## Cu3Au-type Pt₃In, +2.25% uniaxial deformation along [111]
r2SCAN results
V/N: 16.3 Å3/atom
experiment: unstrained Pt3In (Pm-3m): volume = 15.86 Å³/atom (diffraction)

## Sn2GeSi9 in P3m1
rMS-RPBEl results
V/N: 22.7 Å3/atom

## MgPd₂Sn in Fm3̄m
LAK results
V/N: 17.7 Å3/atom

## HfZr₃C₂N₂ in Cmmm
optB88-vdW results
V/N: 12.4 Å3/atom

## InAl₂Ga₃N₆ in P1
r²SCAN+D3(BJ) results
V/N: 11.5 Å3/atom

## 2H-WTe2 in P63/mmc, -1.6% uniaxial strain along [0001]
r²SCAN+rVV10 results
V/N: 25.3 Å3/atom

## PbB₂HfSe₆ in R3̄
MACE-MPA-0+D3(BJ) (machine-learned potential) results
V/N: 24.4 Å3/atom

## RbAlBiH in P3m1
HISS+SOC results
V/N: 28.0 Å3/atom

## VPt₂ in I4/mmm
r²SCAN+SOC results
V/N: 14.7 Å3/atom
experiment: VPt2 (Immm): volume = 14.39 Å³/atom (diffraction)

## CoNiGeSi₃ in R3m, -0.8% uniaxial deformation along [0001]
r2SCAN results
V/N: 13.1 Å3/atom

## Pd₃Cu₂Ge in Cmmm, -2% uniaxial deformation along [010]
PET-MAD-S 1.6 (machine-learned potential) results
V/N: 13.6 Å3/atom

## LaPtSbO₆ in P312
PBEsol results
V/N: 13.8 Å3/atom

## AlIn3GeO8 in Cm
r2SCAN results
V/N: 12.2 Å3/atom

## In₃AlAs₃Sb in Pmm2, under 1 GPa pressure
N12-SX results
V/N: 27.9 Å3/atom

## VW2S4 in C2/m
MACE-MPA-0 (machine-learned potential) results
V/N: 15.9 Å3/atom

## MgAuCu2 in I4/mmm
r2SCAN results
V/N: 14.4 Å3/atom

## HgMn₃S₂Te₂ in Cm
HSE06 results
V/N: 27.6 Å3/atom

## SrMn₂Sb₂ in P3̄m1, +2% (0001) biaxial strain
HSE06 results
remark: not the ground state; doubtful: it relaxed to a cell whose proportions differ from the given one's by over 8%
V/N: 30.4 Å3/atom

## RbK₃SeSO₆ in P3m1
PBEsol results
V/N: 19.2 Å3/atom

## MoGa₃ in Pm3̄m
PBEsol results
V/N: 15.0 Å3/atom

## LaYPtZn in Amm2
r²SCAN+SOC results
V/N: 24.5 Å3/atom

## LaHg₃Si in Fmm2
SOGGA results
V/N: 22.5 Å3/atom

## Ag2CuVTe4 in P-42m
HISS results
V/N: 31.6 Å3/atom

## ZnCdSSe in Cm, -1% (001) biaxial strain
BLYP+D3(BJ) results
V/N: 24.0 Å3/atom

## sphalerite (zinc monosulfide), +3% uniaxial deformation along [110]
PBEsol results
V/N: 19.5 Å3/atom
experiment: unstrained ZnS (F-43m): volume = 19.78 Å³/atom (diffraction)

## TaAgCu₂ in P4/mmm
PBEsol results
V/N: 14.3 Å3/atom

## Cd₅STe₄ in R3m, +1.6% uniaxial deformation along [11̄00]
CHGNet 0.3.0 (machine-learned potential) results
V/N: 34.1 Å3/atom

## La₂Ga₂TeSe₃ in Pm
PBEsol results
V/N: 24.9 Å3/atom

## Pb₃Sn₂SeTe₄ in R3̄m, +0.8% (112̄0) biaxial strain
PBEsol results
V/N: 31.8 Å3/atom

## rhombohedral elemental antimony in R3̄m
LDA results
V/N: 29.7 Å3/atom
experiment: volume = 30.20 Å³/atom (diffraction)

## MgInGa₄S₈ in F4̄3m
r2SCAN results
V/N: 20.1 Å3/atom

## CdZn2S2Se in I-4m2, at 1 GPa
PET-OMat-S (machine-learned potential) results
V/N: 22.9 Å3/atom